Computed values

| Compound | Symmetry | Case | Method | Remark | Result | experiment |
|---|---|---|---|---|---|---|
| GaTa2C MAX phase | - | point defect Mn(Ga), on 1 of 8 sublattice sites | DFT-r2SCAN | - | unit cell dimension a 3.100 angstrom; unit cell dimension c 13.67 angstrom; mean dopant-site bond length (CN = 12) 2.972 angstrom; relative variation of the volume per atom 0.392 % | - |
| HfZr2C2N | P3m1 | - | TM | - | near-Fermi-level density of states (DOS, window half-width ≈ 0.4 eV) 0.177 states/eV per atom | - |
| NbTa2NiAl8 | Fmmm | - | SevenNet-0 (machine-learned potential) | - | volume per atom 16 Å³ per atom | - |
| orthorhombic copper metagermanate | - | vanadium on the Ge site, on 1 of 8 sublattice sites | rVV10 | not the ground state | total spin magnetic moment of the cell 7 μB; largest atomic spin magnetic moment 0.619 μB | - |
| RhW3B3 | Cmcm, #63 | point defect B(i)×, calculated in a cell of 42 atoms | HISS | - | near-Fermi-level density of states (DOS, window half-width ≈ 0.4 eV) 0.273 states/eV per atom | - |
| Sn4Co3 | R-3m, #166 | - | DFT-PBEsol | - | near-Fermi-level density of states (DOS, window half-width ≈ 0.2 eV) 0.820 states/eV per atom; arithmetic mean of the Voigt and Reuss shear moduli 55.28 GPa; polycrystalline Young's modulus (Hill) 144.3 GPa; C11 177.5 GPa; C12 96.02 GPa; C13 97.87 GPa | - |
| In4PdPt2 | R-3m, #166 | (10-11)-oriented surface, 7.2 Å thin film | DFT-HSE06 | doubtful: it includes the strain energy of another functional's geometry | surface energy σ 0.8 J/m^2 | - |
| WMo2VTe8 | P3m1 | neutral Te vacancy (site 4 of 8), 36-atom cell, from the pure elements | MACE-MPA-0 (machine-learned potential) | doubtful: it includes the strain energy of another functional's geometry | E_form 2.0 eV | - |
| Ni2CeP2 | I4/mmm, #139 | - | DFT-HSE06 | doubtful: the average over energy may be far from the value at the Fermi level itself, and can even change the other way | near-Fermi-level density of states (DOS, window half-width ≈ 0.4 eV) 0.502 states/eV per atom | - |
| Al3FeMn2 | P4/mmm, #123 | (101)-oriented surface, 5.4 Å thin film | PBEsol+SOC | - | vacuum work function 4.0 eV | - |
| MgCaSrP2 | Cmc2_1, #36 | - | DFT-r2SCAN | - | electron effective mass 0.37 mₑ | - |
| Sn2Hg2Ag4Se7S | Pm, #6 | - | DFT-r2SCAN | - | enthalpy of formation -0.3 eV per atom | - |
| GaZn3Ca | I4mm, #107 | - | r2SCAN+rVV10 | doubtful: it includes the strain energy of another functional's geometry | enthalpy of formation -0.3 eV per atom | - |
| ZnBeS2 | Pmn2_1, #31 | - | DFT-HSE06 | - | calculated E_gap 3.9 eV | - |
| dipotassium ditungstate (K2W2O7) | P2_1/c, #14 | (010)-oriented surface, 6.9 Å thin film | DFT-HSE06 | - | calculated min. direct gap 4.507 eV | - |
| WFeO4Cl | P4/nmm, #129 | atomically thin sheet, 1 monolayer | r2SCAN+rVV10 | not the ground state | electron affinity 6.4 eV | - |
| Ga4In4P3As5 | P3m1, #156 | point defect Se(P) (next to 3 Ga and 1 In), on 1 of 9 sublattice sites | DFT-HSE06 | - | energy of substitution 0.2 eV | - |
| PbSr4S5 | I4/mmm, #139 | point defect Sb(S) (next to 6 Sr), on 1 of 25 sublattice sites | DFT-PBEsol | - | energy of substitution 4.2 eV | - |
| CoSnMgF6 | P312, #149 | (11-20)-oriented surface, 8.0 Å thin film | PBEsol+DMFT | - | largest long-lived d-shell local moment in the paramagnetic state 2.940 μB; instantaneous d-shell moment (maximum over sites) 2.952 μB | - |
| ReWS2Se2 | Cm, #8 | atomically thin sheet, 1 monolayer | r2SCAN+rVV10 | - | near-Fermi-level density of states (DOS, window half-width ≈ 0.2 eV) 0.472 states/eV per atom | - |
| Co8Ge3Si5 | R3 | neutral B interstitial, 64-atom cell | r2SCAN+rVV10 | - | calculated E_LUMO − E_HOMO 0.000 eV | - |
| Pd3Cu3Ag4 | Cmmm, #65 | - | DFT-PBEsol | - | near-Fermi-level density of states (DOS, window half-width ≈ 0.4 eV) 0.344 states/eV per atom | - |
| Al8Au | I4/mmm, #139 | (100)-oriented surface, 8.5 Å thin film | GAM | doubtful | vacuum work function 3.8 eV | - |
| CeTiGe | P4/nmm | - | DFT-PBEsol | - | unit cell dimension a 4.002 angstrom; unit cell dimension c 7.739 angstrom; density 6.983 g cm⁻³; average nearest-neighbor distance 2.787 angstrom; minimum nearest-neighbour distance 2.683 angstrom | a = 4.143, c = 7.96 Å (powder X-ray diffraction) |
| Al3Cu4 | R3, #146 | - | DFT-PBEsol | - | Debye temperature ΘD from the average sound velocity 398.9 K | - |
| spinel GeCu2O4 | I41/amd | P substituting for O, 1 in 16 | DFT-HSE06 | doubtful: the cells may be in different spin or electronic states, so their differences needn't come from the stated change | calculated E_LUMO − E_HOMO 1.089 eV; total spin magnetic moment of the cell 1 μB | - |
| Sr2Ga3 | Cmcm | (001) surface, 6.5 Å film | DFT-HSE06 | - | near-Fermi-level density of states (DOS, window half-width ≈ 0.2 eV) 0.468 states/eV per atom | - |
| Sc6Ru5Ge | Immm | - | DFT-HSE06 | doubtful: it includes the strain energy of another functional's geometry | enthalpy of formation -0.8 eV per atom | - |
| V2WO5N | Cm, #8 | intermediate defect pair | DFT-r2SCAN | doubtful: the cells may differ in a second way, such as a distortion that only some of them made, so their differences needn't come from the stated change | pair interaction energy E_int (negative values indicate attraction) 0.030 eV | - |
| CsClF6 | R-3m | (11-20) surface, 11.4 Å film | DFT-r2SCAN | - | electron affinity 4.8 eV | - |
| Rh2Sn3 | P63/mmc | - | DFT-HSE06 | doubtful: it includes the strain energy of another functional's geometry | enthalpy of formation -0.5 eV per atom | - |
| Al5RhY | P4/mmm, #123 | - | DFT (LDA) | - | enthalpy of formation -0.7 eV per atom | - |